| crystal | symmetry | system | functional | remark | maximum zone-center phonon frequency (no LO-TO splitting) [cm⁻¹] | observed |
|---|---|---|---|---|---|---|
| NiFe2 | Fm-3m | - | PET-OMat-S (machine-learned potential) | without LO-TO splitting | 259 | - |
| AgBiO2 | R-3m | +1.5% biaxial strain in the (0001) plane, other dimensions held | DFT (PBE) | without LO-TO splitting | 503 | - |
| MgCdZn2O4 | Amm2 | +0.8% uniaxial strain along [010] | PET-OMat-S (machine-learned potential) | without LO-TO splitting | 557 | - |
| Ni₃P | Pm3̄m, #221 | - | DFT (LDA) | without LO-TO splitting | 328 | - |
| Na3CuI4 | P-43m | - | DFT (r2SCAN) | without LO-TO splitting | 164 | - |
| Y₂TiAlO₆ | P4/mmm, #123 | - | DFT (PBE) | without LO-TO splitting | 728 | - |
| MnBi | P63/mmc | - | DFT (PBEsol) | without LO-TO splitting | 216 | - |
| zinc-blende ZnS | - | ε_biax = +1% in the (001) plane | DFT (PBEsol) | without LO-TO splitting | 277 | unstrained ZnS (F-43m): highest zone-centre phonon 277.5 cm⁻¹ (16 K, Raman scattering) |
| NiSi2 | Fm-3m | - | DFT (PBEsol) | without LO-TO splitting | 339 | - |
| RuNiGe₄ | R3̄m, #166 | - | MACE-MPA-0 (machine-learned potential) | without LO-TO splitting | 188 | - |
| ordered Hf₀.₄Zr₀.₆O₂ | R3̄m, #166 | - | SevenNet-l3i5 (machine-learned potential) | without LO-TO splitting | 608 | - |
| NiGeAs | F4̄3m, #216 | - | MACE-MPA-0 (machine-learned potential) | without LO-TO splitting | 160 | - |